At the GW (G0W0 from r2SCAN) level, a Mg-on-Zn substitution (MgZn) in chalcopyrite zinc germanium phosphide (I-42d, #122) (1 in 8) shows a calculated widest gap near the Fermi level of 1.702 eV and a calculated gap between filled and empty levels of 1.702 eV. Experiment gives undoped ZnGeP2 (chalcopyrite, I-42d) a band gap of 2.2 eV (0 K, direct).
At the r²SCAN level, a Sr-on-Ba substitution (SrBa) in BaLa2ZnO5 (I4/mcm, #140) (1 in 4) shows a calculated widest gap near the Fermi level of 3.616 eV and a calculated gap between filled and empty levels of 3.616 eV. Measurements on BaLa2ZnO5 (I4/mcm) find an optical gap of 4.7 eV (roughly, from a Tauc plot for an indirect gap, at an unstated temperature, by diffuse reflectance, on a powder).
According to optB88-vdW, a (111)-oriented surface of RhIn2 (Fm-3m, #225) (10.9 Å film) has a work function of 4.29 eV.
At the r²SCAN level, Ba2SnPbRh2Ge4 (Amm2, #38) shows a density of states within about 0.4 eV of the Fermi level of 0.409 states/eV per atom, a shear modulus (Hill average) of 35.93 GPa, a Young's modulus (Hill average) of 93.37 GPa, an energy of mixing from BaSnRhGe2 and BaPbRhGe2 in the I4mm structure of -0.917 meV/atom, a Poisson's ratio (Hill average) of 0.299 and a longitudinal speed of sound in a polycrystal of 4.013 km/s.
According to r²SCAN, a (010)-oriented surface of Ni2AuAgSn4 (C2/m, #12) (10.2 Å film) has a surface energy of 1.00 J/m2.
According to PBEsol+D3(BJ), H6InGaN2F6 (Cm, #8) has a formation energy of -1.69 eV/atom.
According to HSE06+D3(BJ), a neutral Te-on-Pt antisite defect (TePt) (next to 3 Se and 3 Te) in PtSeTe (P-3m1, #164) (36-atom cell, from the pure elements) (remark: doubtful: it includes the strain energy of another functional's geometry) has a formation energy of 1.66 eV.
At the TASK level, a Se-on-As substitution (SeAs) in a sheet of AsP3 (1 in 12) (remark: doubtful) shows an ionization potential of 5.32 eV.
At the r²SCAN level, Hf substituting for Y in YGaF6 (Fm-3m) (1 in 8) (remark: doubtful: the cells may be in different spin or electronic states, so their differences needn't come from the stated change) shows a mean distance from the doped site to its 6 nearest neighbours of 2.045 Å.
According to r²SCAN, a Ta-on-La substitution (TaLa) in T′-lanthanum cuprate (I4/mmm, #139) (1 in 10) has a density of states within about 0.4 eV of the Fermi level of 0.092 states/eV per atom.
At the HLE17 level, LiGdO2 (Pnma, #62) shows a magnetic moment of 1.75 μB/atom.
At the vdW-DF3-opt2 level, a Mg-on-In substitution (MgIn) (next to 2 As and 2 Sb) in In3Al3As4Sb2 (P2, #3) (1 in 6) (remark: doubtful: it includes the strain energy of another functional's geometry) shows a substitution energy of -0.17 eV.
According to DFT-LDA, a (110)-oriented surface of ScZrN2 (P4/mmm, #123) (6.8 Å film) has a density of states within about 0.2 eV of the Fermi level of 0.212 states/eV per atom.
According to HSE, the (001) surface of LaO (I-43m) (11.1 Å film) (remark: doubtful: it includes the strain energy of another functional's geometry) has a surface energy of 0.54 J/m2.
At the HSE level, a (100)-oriented surface of Cu2MnSiS4 (I-42m, #121) (7.9 Å film) shows a calculated band gap of 0.00 eV.
According to r2SCAN+rVV10, lithium ozonide (Imm2, #44) has a density of states within about 0.2 eV of the Fermi level of 0.178 states/eV per atom and a mean Fermi velocity of 3.704 10⁵ m/s.
At the r2SCAN+rVV10 level, a neutral Zn vacancy in Zr2MnZn (P4/mmm) (32-atom cell) shows a density of states within about 0.4 eV of the Fermi level of 0.829 states/eV per atom.
According to r²SCAN, PtNiZn3 (C2/c, #15) has a density of states within about 0.2 eV of the Fermi level of 0.283 states/eV per atom.
According to GGA-PBEsol, Ca2NiTe4O10Cl2 (P-1, #2) has a calculated widest gap near the Fermi level of 0.963 eV and a calculated gap between filled and empty levels of 0.963 eV.
According to r²SCAN, RhCo3Pt2 (P-3m1, #164) has a formation energy of -0.03 eV/atom.
According to GGA-PBEsol, a (110)-oriented surface of Y5CuGa4 (P4/mmm, #123) (9.8 Å film) has a surface energy of 1.14 J/m2.
At the GGA-PBEsol level, a Pd-on-Ni substitution (PdNi) in nickel monosilicide (Pmmn, #59) (1 in 16) shows a substitution energy of 0.22 eV.
According to GGA-PBEsol, NiNbO4 (I41md) has a bulk modulus of 196 GPa.
At the HSE level, an Ag-on-Pt substitution (AgPt) in Ti3Pt (Pm-3n, #223) (1 in 8) shows a substitution energy of 2.99 eV.